First-principles data

SnSeTe (P63mc); r2SCAN+D3(BJ); density of states within about 0.2 eV of the Fermi level: 0.502 states/eV per atom
Ni2FeMn (Pmmm), -2.4% biaxial strain in the (001) plane; SevenNet-l3i5 (machine-learned potential); volume: 11.0 Å³ per atom
WZrSi (P-62m); DFT-PBEsol; formation energy: -0.59 eV per atom
ordered Ta0.5Nb0.5P (Imm2), -1% biaxial strain in the (010) plane; DFT-PBEsol; volume: 15.3 Å³ per atom
NiRuSi4 (R-3m), at 2 GPa; SevenNet-0 (machine-learned potential); volume: 14.1 Å³ per atom
ordered Ge0.25Si0.75O2 (C2), +2.4% biaxial strain in the (001) plane; rigid-ion Morse (force field); volume: 15.6 Å³ per atom
NbZrSrKO6 (F-43m); SevenNet-l3i5 (machine-learned potential); volume: 14.1 Å³ per atom
SnPbY6 (P4/mmm); DFT-PBE; lowest optical phonon at the zone centre (negative if imaginary): 63.81 cm⁻¹
IrTl3F6 (Fm-3m); SevenNet-l3i5 (machine-learned potential) (remark: without LO-TO splitting); highest zone-center phonon frequency: 493 cm⁻¹
Al2Nb8C3N3 (P-3m1), +2.25% uniaxial strain along [0001]; DFT-PBE; lattice constant a: 3.102 Å; lattice constant c: 24.92 Å; density: 7.002 g/cm³; mean distance to the nearest neighbour: 2.277 Å; shortest distance from Nb to its first shell of neighbours: 2.146 Å; longest distance from Nb to its first shell of neighbours: 2.275 Å
cubic SrZrO3 (Pm-3m); rigid-ion Morse (force field); bulk modulus: 182 GPa [measured: SrZrO3 (Pnma): bulk modulus 157 GPa (powder, quoted from McKnight et al. and Knight and Bull)]
ordered Sn0.2Si0.8 (Cm), -0.5% biaxial strain in the (010) plane; WC; volume: 22.6 Å³ per atom